| Formula | Space group | Case | Functional | Remark | Net moment [μB per atom] | lab value |
|---|---|---|---|---|---|---|
| dhcp Co | - | - | r²SCAN | - | 1.78 | Co (fcc, Fm-3m): saturation moment per atom = 1.7 μB (approximate value) |
| LaMn<sub>7</sub>O<sub>12</sub> | C2/m | - | PBE+U | - | 1.40 | net moment = 0.2 μB/atom (a remanent moment, at a low temperature, by magnetisation measurements, on a polycrystal) |
| Ni<sub>9</sub>Al<sub>2</sub>Ge | P4/mmm | biaxially strained by +1.5% in the (100) plane | r²SCAN | - | 0.18 | - |
| Sr<sub>2</sub>MoCrO<sub>6</sub> | P4/mmm | biaxially strained by -1% in the (001) plane | LDA | not the ground state | 0.19 | - |
| Cs4K2Mn2O7 | P21/c | - | r²SCAN | - | 0.40 | - |
| HfCoNiSi<sub>2</sub> | I-4m2 | - | PW91 | - | 0.08 | - |
| Fe<sub>3</sub>Rh | R-3m | - | LDA | - | 1.99 | Fe0.75Rh0.25 (alloy): saturation moment per atom = 2.39 μB (0 K) |
| WMoCo6 | P-6m2 | +2% uniaxial strain along [11-20] | vdW-DF2 | - | 0.23 | - |
| L10 NiFe | P4/mmm | - | r²SCAN | - | 1.76 | Fe0.5Ni0.5 (alloy, Fm-3m): saturation moment per atom = 1.69 μB (experimental value quoted from Swartzendruber et al.) |
| Mn<sub>3</sub>AlC | Pm-3m | ferromagnetically ordered | LDA (VWN) | - | 0.75 | Mn3AlC (cubic perovskite, Pm-3m): saturation moment per atom = 0.75 μB |
| Cs2AgCrCl6 | P-3m1 | - | LDA | - | 0.30 | - |
| CsMn<sub>2</sub>P<sub>2</sub> | I4/mmm | - | PBEsol | - | 0.71 | - |
| VSnS<sub>4</sub> | P2/m | biaxially strained by -0.75% in the (100) plane | PBE+D3(BJ) | not the ground state | 0.00 | - |
| Sc<sub>2</sub>Co<sub>7</sub>B<sub>3</sub> | P6/mmm | - | PBE | - | 0.31 | - |
| Ba<sub>3</sub>VRu<sub>2</sub>O<sub>9</sub> | P6<sub>3</sub>/mmc | - | PBE+U | - | 0.00 | - |
| Ru<sub>2</sub>Co<sub>5</sub>Ge<sub>2</sub>Si<sub>2</sub> | P3m1 | - | WC | - | 0.20 | - |
| Co5Cu3 | P-6m2 | -2.4% biaxial strain in the (0001) plane | PBE | - | 1.01 | - |
| Li8CrO6 | R-3 | - | PBE+U | - | 0.13 | - |
| tetragonal SnFeBa₂O₆ | #123 | - | PBEsol | - | 0.37 | - |
| MnFeNi<sub>6</sub> | P4/mmm | - | LDA | - | 1.08 | - |
| Fe2IrNi | P2/m | - | PBEsol | not the ground state | 1.34 | - |
| V<sub>3</sub>PdHg<sub>8</sub> | P4/mmm | - | optB86b-vdW | - | 0.78 | - |
| Cu2MnSnSe4 | Amm2 | - | PBE | - | 0.55 | - |
| CrFeGa<sub>2</sub> | P4/mmm | - | WC | - | 0.00 | - |
| ordered Co<sub>2</sub>Si<sub>0.75</sub>Ge<sub>0.25</sub> | Pm | ↑↓↑↓ spin stacking of (010) planes | r²SCAN | - | 0.01 | - |
| KMnP | P4/nmm | - | PBE | not the ground state | 0.55 | - |
| LaFeNi<sub>4</sub> | P-6m2 | - | PBEsol | - | 0.64 | - |
| CoNi3 | I4/mmm | +3% uniaxial strain along [001] | r²SCAN | - | 0.98 | unstrained CoNi3 (Fm-3m): saturation moment per atom = 0.9 μB (extrapolated to 0 K and infinite field, magnetic induction) |
| RuPd<sub>2</sub>Co<sub>3</sub>Si<sub>3</sub> | Amm2 | - | revTPSS | - | 0.33 | - |
| Cr<sub>3</sub>Fe<sub>3</sub>Ge<sub>2</sub> | Amm2 | strained +1.5% in shear between [100] and [010] | PBEsol | - | 0.77 | - |
| Gd3ZnAlS7 | P63 | - | PBE+U | - | 1.75 | - |
| LiVF<sub>3</sub> | R-3 | biaxially strained by -0.5% in the (0001) plane | WC | - | 0.00 | - |